formula, space group, case, experiment, method, remark, V/N [Å³/atom]
ZrS2, Cmc21, -, -, r2SCAN+rVV10, -, 23.1
hexagonal C2InSbV4, P-6m2, -, -, DFT-LDA, -, 12.8
tetragonal AgPtSb2Yb2, P-4m2, -, -, PET-OMat-S (machine-learned potential), -, 24.3
orthorhombic MoO3Y, Pnma, uniaxial [001] strain of +2.4%, -, CHGNet 0.3.0 (machine-learned potential), not the ground state, 13.1
monoclinic InSbSe2Te, Cm, -, -, HSE06+D3(BJ), -, 26.5
monoclinic CaI3PZn2, Pm, -, -, GGA-PBEsol, -, 32.3
tetragonal Cs2NiO2, I4/mmm, -, -, r2SCAN+rVV10, -, 25.4
eta-AuSn4, Ccce, uniaxial [100] strain of +1.6%, unstrained AuSn4 (Aea2): volume 24.84 Å³/atom (diffraction), HSE, -, 25.5
orthorhombic ordered Cd0.5Zn0.5S0.25Te0.75, Pmm2, -, -, r²SCAN, -, 29.2
monoclinic In4La3S12Y, Pm, -, -, MACE-MPA-0 (machine-learned potential), -, 23.5
tetragonal GeIrMn2, P4/mmm, -, -, HSE03, -, 14.6
tetragonal In2ScZn, P4/mmm, -, -, PET-OMAD-S (machine-learned potential), -, 19.8